When In4LaCa (F-43m, cubic) is calculated with HSE06, the density of states within about 0.2 eV of the Fermi level is 0.549 states/eV per atom. As measured, C13H6F3I2N (P212121) at ambient pressure has a volume of 13.91 Å³/atom (120 K, diffraction). When C13H6F3I2N (P212121, orthorhombic) (external pressure of 6 GPa) is calculated with r²SCAN+D3(BJ) (remark: doubtful: the cell isn't fully relaxed), the volume is 10.7 Å³/atom.